Calculated properties

TiAl3 (space group P-1) by MEAM (force field) => Γ-point frequency of the computational cell's topmost phonon branch 376.0 1/cm
4H-elemental silver, uniaxial strain ε = -2.4% along [11-20] by MACE-MPA-0 (machine-learned potential) (remark: without LO-TO splitting) => highest Γ-point phonon frequency 147 1/cm
SrNb2S6 (space group C2/m, no. 12) by PBEsol => vt (polycrystal) 2.039 km s⁻¹, θD from the mean sound velocity 233.1 K
V3C2N (space group C2/m, no. 12) by SOGGA11 => density of states within about 0.4 eV of the Fermi energy 0.691 states/eV per atom
NaAgF2 (space group P6_3/mmc, no. 194) by PBEsol => optical transition energy (median) 8.315 eV
TiTaAl2 (space group Cmmm) by r2SCAN => enthalpy of formation -0.38 eV atom⁻¹
Li2AgBiBr6 (space group R3, no. 146) by PBEsol => lowest zone-center optical phonon frequency (negative if imaginary) 40.01 1/cm, average high-frequency dielectric constant 5.115, n∞ (orientational average) 2.262, birefringence (ne − no) 0.006
B3PAsSb (space group P3m1, no. 156), under an applied pressure of 4 GPa by r2SCAN => lowest zone-center optical phonon frequency (negative if imaginary) 107.4 1/cm, directionally averaged lattice thermal conductivity κL at 300 K 219.5 W/mK, in-plane (⊥ c) lattice thermal conductivity at 300 K 268.7 W/mK, lattice thermal conductivity in the c direction at 300 K 121.3 W/mK, average lattice thermal conductivity of the isotopically pure crystal at 300 K 258.5 W/mK
SnPt2S2Se4 (space group C2, no. 5) by PET-OMat-S+D3(BJ) (machine-learned potential) (remark: doubtful: it relaxed to a cell whose proportions differ from the given one's by over 8%) => compression modulus 43 GPa
molybdenum mononitride (space group Pnma, no. 62) by r2SCAN+SOC => density of states within about 0.4 eV of the Fermi energy 0.378 states/eV per atom
rhombohedral C3S, uniaxial strain ε = +1% along [0001] by r2SCAN => V/N 13.7 A^3/atom [lab value: unstrained Ca3SiO5 (R3m): volume = 13.10 Å³/atom (diffraction)]
magnesium selenate (space group I-4, no. 82), (001)-plane biaxial strain: -0.75% by r2SCAN => unit-cell parameter a 5.327 Å, cell parameter along the c axis 7.776 Å, ρ 2.518 g/cm3, mean nearest-neighbour distance 1.687 Å, minimum first-shell distance around O 1.637 Å, largest O–ligand distance in the first coordination shell 1.637 Å